hybrid DFT (HSE06) run on L10 NiPt (space group P4/mmm), +2.4% (100) biaxial strain finished: density of states N(E) averaged over approximately E_F ± 0.2 eV = 0.373 states/eV per atom, DOS spin polarization near E_F = -39.58 %, highest spin moment of any atom = 1.324 μB, energy relative to the unstrained structure = 19.03 meV per atom, mean biaxial stress (tension positive) = 9.015 GPa [measured: unstrained Ni0.5Pt0.5 (alloy, Fm-3m): ordered moment 0.28 μB (for Ni, magnetic diffuse neutron scattering)]
DFT-PBEsol run on TiTaO4 (space group I-4m2) finished: density of states N(E) averaged over approximately E_F ± 0.2 eV = 0.659 states/eV per atom, DOS spin polarization near E_F = 78.04 %, highest spin moment of any atom = 0.557 μB
hybrid DFT (HSE06) run on PtNi2Ge4 (space group R-3m) finished: density of states N(E) averaged over approximately E_F ± 0.2 eV = 0.255 states/eV per atom, G_Hill = 51.86 GPa, Young's modulus E in the Hill approximation = 138.8 GPa, single-crystal elastic constant C11 = 201.4 GPa, single-crystal elastic constant C12 = 135.7 GPa, single-crystal elastic constant C13 = 82.11 GPa
BLYP run on Ga2B3NSb4 (space group R3m) finished: density of states N(E) averaged over approximately E_F ± 0.2 eV = 0.278 states/eV per atom